Simulation summary

crystal & space group & theory & remark & result & expt. \\
\hline
cubic pyrochlore AgO3Sb & - & vdW-DF2 & - & enthalpy of formation -1.1 eV per atom & - \\
L12-ordered CoPt3 & - & AM05 & - & elastic modulus C33 361 GPa; elastic modulus C44 137 GPa; elastic modulus C66 137 GPa & C44 = 102 GPa (L12 ordered (Cu3Au type), single crystal, 300 K, inelastic neutron scattering) \\
AsCNb2 MAX phase & - & r2SCAN+D4 & - & isotropic shear modulus 132 GPa; orientation-averaged Young's modulus 330 GPa; aggregate Poisson's ratio 0.249; elastic modulus C11 355 GPa; elastic modulus C12 122 GPa; elastic modulus C13 163 GPa & - \\
cubic Laves phase Rh2Sm & - & LAK & - & enthalpy of formation -0.7 eV per atom & formation enthalpy = -196.5 kJ/mol (direct synthesis calorimetry at 1273 K) \\
C2CoLu & Amm2 & r2SCAN & - & average volume per atom 11 Å^3/atom & - \\
Zn3P2S8 & P-4n2 & OFR2 & - & average volume per atom 21 Å^3/atom & volume = 21.31 Å³/atom (diffraction) \\
rutile MnF2 & P42/mnm & PBE+U & of the electrons alone, at long wavelengths & index of refraction 1.55; birefringence δ 0.0342 & refractive index = 1.476 (rutile, single crystal), size of the birefringence = 0.029 (at 632 nm) \\
CdCs2Ge3Se8 & P2_12_12_1 & MS2 & - & enthalpy of formation -0.7 eV per atom & - \\
CaSi2B2O8 & Pnma & r2SCANh & of the electrons alone, at long wavelengths & index of refraction 1.62; birefringence δ 0.00483 & refractive index = 1.633 (danburite, at 589 nm), size of the birefringence = 0.006 (danburite, single crystal, at 589 nm) \\
B2 PtSc & Pm-3m & vdW-DF3-opt2 & - & average volume per atom 18 Å^3/atom & volume = 17.48 Å³/atom (diffraction) \\
rubidium-intercalated graphite (C8Rb) & - & HSE06+D3 & - & enthalpy of formation 0.0 eV per atom & formation enthalpy = -11.6 kcal/mol (298 K) \\
Cl2NbS2 & C2/m & PBE & it relaxed far from the starting structure & enthalpy of formation -1.1 eV per atom & - \\
CsS2Sb & P2_1/c & B3LYP & it relaxed far from the starting structure & length of lattice vector a 9.112 Å; cell parameter along the b axis 10.105 Å; c 7.195 Å; interaxial angle β 90.50 deg & a = 7.715, c = 7.059 Å (structure determination, on the paper's own axes) \\
perovskite MnO3Tb & - & BEEF-vdW & - & average volume per atom 12 Å^3/atom & volume = 11.43 Å³/atom (diffraction) \\
ScRh3 & Pm-3m & r2SCAN+rVV10 & - & average volume per atom 15 Å^3/atom & volume = 14.93 Å³/atom (diffraction) \\
rock-salt EuS & Fm-3m & PBE+D3 & - & TO phonon frequency at Γ 216 cm^-1 & zone-centre TO phonon = 178.4 cm⁻¹ (cubic, IR measurement) \\
RbSb & P212121 & LAK & - & average volume per atom 45 Å^3/atom & volume = 42.17 Å³/atom (diffraction) \\
cubic O3SrTi & - & r2SCAN & the highest of several & zone-center LO phonon frequency 772 cm^-1 & - \\
portlandite (CaH2O2) & - & BEEF-vdW, with its ensemble's spread & - & enthalpy of formation -1.9 eV per atom & formation enthalpy = -986.09 kJ/mol (single crystal, 298.15 K, solution calorimetry) \\
frankdicksonite (BaF2) & - & BEEF-vdW & - & average volume per atom 21 Å^3/atom & volume = 19.86 Å³/atom (diffraction) \\
beta-Ga2O3 & - & B3LYP & - & static k value 11 & static permittivity = 9.93 \\
Ba2GdInTe5 & Cmc2_1 & PBE+D3 & - & m_spin(Gd) 6.91 μ_B & - \\
orthorhombic Ag2CrO4 & - & r2SCAN+rVV10 & - & average volume per atom 13 Å^3/atom & volume = 13.99 Å³/atom (diffraction) \\
NiSbY & F-43m & LAK & - & enthalpy of formation -0.9 eV per atom & - \\
chalcopyrite CuGaSe2 & - & AM05 & - & isotropic shear modulus 31.3 GPa; orientation-averaged Young's modulus 81.5 GPa; aggregate Poisson's ratio 0.300; elastic modulus C11 94.4 GPa; elastic modulus C12 54.5 GPa; elastic modulus C13 54.9 GPa & - \\
O2Sr & I4/mmm & rev-vdW-DF2 & - & length of lattice vector a 3.538 Å; c 6.695 Å & a = 3.54, c = 6.55 Å (C11, CaC2 type) \\
Be3Mn4O12SSi3 & P-43n & r2SCAN+U & - & average volume per atom 12 Å^3/atom & volume = 12.14 Å³/atom (diffraction) \\
B1 IK & - & PBE & - & length of lattice vector a 7.182 Å & a = 7.066 Å \\
CuAl2-type BMn2 & - & optB88-vdW & in its own antiferromagnetic order & total magnetic moment per atom 0.0 μ_B/atom & - \\
D024 ZrPd3 & P63/mmc & r2SCAN & - & enthalpy of formation -0.8 eV per atom & formation enthalpy = -338 kJ/mol \\
orthorhombic GaLiSe2 & - & vdW-DF-cx & - & length of lattice vector a 6.880 Å; cell parameter along the b axis 8.274 Å; c 6.596 Å & a = 6.832, b = 8.237, c = 6.535 Å (diffraction, on the paper's own axes) \\
bcc Ta & - & OFR2 & - & bulk modulus K 208 GPa & bulk modulus = 196.3 GPa \\